DFT results

Rh3Zn2Sb (P-3m1, No. 164), -2.4% uniaxial strain along [11-20]
functional: LDA
cell volume per atom: 14.1 Å^3/atom

C9H5N (P-1, No. 2)
functional: PBEsol+D3
cell volume per atom: 10.2 Å^3/atom
experiment: volume = 11.57 Å³/atom (173 K, diffraction)

Ba3PtO4 (R-3c, No. 167)
functional: PBEsol
cell volume per atom: 18.4 Å^3/atom

PtPd2NiGe4 (Pm, No. 6)
functional: r2SCAN
cell volume per atom: 15.6 Å^3/atom

TaW7 (P4/mmm, No. 123), -1% biaxial strain in the (100) plane
functional: r2SCAN
cell volume per atom: 16.0 Å^3/atom

GeSi5 (C222), -1.5% biaxial strain in the (001) plane
functional: rSCAN
cell volume per atom: 20.1 Å^3/atom

PbZn4S3Se2 (I-4m2, No. 119)
functional: r2SCAN
cell volume per atom: 23.3 Å^3/atom

B2 CoGa (Pm-3m), at 20 GPa
functional: CHGNet 0.3.0 (machine-learned potential)
cell volume per atom: 11.0 Å^3/atom
experiment: CoGa (Pm-3m) at ambient pressure: volume = 11.98 Å³/atom (diffraction)